DFT results

1. divanadium pentoxide (Pbam): DFT (PBEsol) (remark: doubtful: it relaxed to a cell whose proportions differ from the given one's by over 8%) V/N 13.9 Å³ per atom; vs measured: V2O5 (Pmmn): volume = 12.80 Å³/atom (292 K, diffraction)
2. MgHgBeS3 (P3m1): DFT (PBEsol) V/N 20.5 Å³ per atom
3. C4H10N2O4 (P212121): PET-MAD-S 1.6+D3(BJ) (machine-learned potential) V/N 7.8 Å³ per atom; vs measured: volume = 8.11 Å³/atom (diffraction)
4. Ca5Pt4 (C2/m), +2.25% biaxial strain in the (001) plane: DFT (r2SCAN) V/N 24.5 Å³ per atom
5. NbSI2 (C2): DFT-LDA V/N 29.2 Å³ per atom
6. CaLaIrZn (Amm2), -2.25% uniaxial strain along [001]: PET-OMat-S (machine-learned potential) V/N 24.6 Å³ per atom
7. C10H9BrN2O (P-1): HSE06+D3 V/N 10.4 Å³ per atom
8. In3Ga5As7Sb (Pm): PET-OMat-S (machine-learned potential) V/N 26.8 Å³ per atom
9. C6H9N3S2 (P21), -3% biaxial strain in the (001) plane: HSE06+D3(BJ) (remark: doubtful: the cell isn't fully relaxed) V/N 11.1 Å³ per atom
10. Co2Cu4Al (C2/m): EAM (force field) (remark: doubtful: it relaxed to a cell whose proportions differ from the given one's by over 8%) V/N 12.3 Å³ per atom
11. Cd5S3Te2 (Imm2), +0.75% biaxial strain in the (010) plane: hybrid DFT (HSE06) V/N 29.3 Å³ per atom
12. Li12As2BiP (Imm2), -1.2% uniaxial strain along [010]: PET-OMAD-S (machine-learned potential) V/N 16.3 Å³ per atom